Simulation summary

carbon dioxide in Pbcn
functional: r2SCAN+D3(BJ)-ATM
average volume per atom: 14.4 Å³/atom
experiment: CO2 (Pa-3): volume 14.82 Å³/atom (150 K, diffraction)

La3AgO6 in P2/m
functional: PBEsol
B_0: 122 GPa

Sn2GePb in P-6m2, +1.6% biaxial strain in the (10-10) plane
functional: r2SCAN
calculated bandgap energy: 0.00 eV

BaCa5O6 in C2/m, -1.5% biaxial strain in the (001) plane
functional: PBEsol
E(ε) − E(0): 4.831 meV per atom
average in-plane stress (σ_xx + σ_yy)/2 (tensile > 0): -3.306 GPa

InSb2Se4 in Cm, Cm atomic arrangement
functional: r2SCAN+D3(BJ)
average volume per atom: 26.7 Å³/atom

VK2Cl3F in Immm, opposite spins on successive (001) layers
functional: HSE06
calculated bandgap energy: 3.16 eV

Co3ScB2 in P6/mmm
functional: PET-OMat-S (machine-learned potential)
remark: without LO-TO splitting
highest optical phonon frequency at Γ: 670 cm^-1

CdGa2GeAs4 in I-42m, on the lattice of CdGa2SnAs4
functional: r2SCAN
B_0: 50 GPa

ZrTeFI in R3m
functional: r2SCAN+D3(BJ)
remark: doubtful
c-axis lattice parameter: 22.52 Å

Y4CNS2 in P2/m, +1.6% biaxial strain in the (001) plane
functional: r2SCAN
average DOS within approximately ±0.2 eV of the Fermi level: 0.212 states/eV per atom
E(ε) − E(0): 7.135 meV per atom
average in-plane stress (σ_xx + σ_yy)/2 (tensile > 0): 3.811 GPa

TiVAs2 in Pmc21
functional: MACE-MPA-0 (machine-learned potential)
lowest q = 0 optical phonon frequency ν_opt (minus sign if imaginary): 49.93 cm^-1

PdNiPt10 in P2/m
functional: HSE06
remark: doubtful
formation energy from the elements: -0.08 eV/atom

AlNiFeTi in F-43m
functional: r2SCAN
remark: doubtful
isotropic shear modulus μ (Hill approximation): 100.5 GPa
modulus of elasticity (Hill average): 252.3 GPa
C11: 272.9 GPa
C12: 120.3 GPa
C44: 121.0 GPa
largest atomic spin magnetic moment: 1.176 Bohr magnetons

BiYLa2Te2 in Imm2, uniaxial strain ε = -1.2% along [001]
functional: r2SCAN+SOC
average DOS within approximately ±0.2 eV of the Fermi level: 0.546 states/eV per atom

Pt4Cr in I4/m
functional: r2SCAN
remark: not the ground state
formation energy from the elements: -0.20 eV/atom

La2GdO4Cl in P4/mmm
functional: SOGGA
formation energy from the elements: -3.28 eV/atom

AsS in Fm-3m
functional: r2SCAN+D3(BJ)
average DOS within approximately ±0.2 eV of the Fermi level: 0.589 states/eV per atom
mean magnitude of the group velocity on the Fermi surface: 12.10 10⁵ m/s
total energy with respect to the C2/c structure: 411.5 meV per atom

BiPdRh in P4/nmm
functional: PBEsol
remark: without LO-TO splitting
highest optical phonon frequency at Γ: 198 cm^-1

Ru2CuAg2 in I4/mmm
functional: r2SCAN
ρ_calc: 10.88 g/cm^3
average distance from each atom to its closest neighbor: 2.630 Å
unit cell dimension a: 2.761 Å
c-axis lattice parameter: 19.28 Å
mean distance d_avg of the 13 nearest atoms from the Ru site: 2.812 Å

CdZn2Mg2Se4Te in Cm, R3m site ordering, fraction of unlike pairs = 40%
functional: r2SCAN
average volume per atom: 26.7 Å³/atom

Al2CuRuCo in P4mm
functional: SCAN+rVV10
average DOS within approximately ±0.2 eV of the Fermi level: 0.655 states/eV per atom

C4H8N10O8 in P-1, +1.6% biaxial strain in the (010) plane, other dimensions held
functional: ωB97X
calculated smallest valence-to-conduction band gap at the same k-point: 8.714 eV

GaZnNi4N2 in P-6m2
functional: r2SCAN
ρ_calc: 7.880 g/cm^3
average distance from each atom to its closest neighbor: 2.102 Å
unit cell dimension a: 2.797 Å
c-axis lattice parameter: 12.37 Å
mean distance d_avg of the 3 nearest atoms from the Ni site: 1.960 Å

In3ScC3 in P63/mmc
functional: PET-OMat-S (machine-learned potential)
isotropic shear modulus μ (Hill approximation): 62.05 GPa
modulus of elasticity (Hill average): 155.9 GPa
C11: 225.4 GPa
C12: 98.92 GPa
C13: 47.01 GPa
C33: 155.2 GPa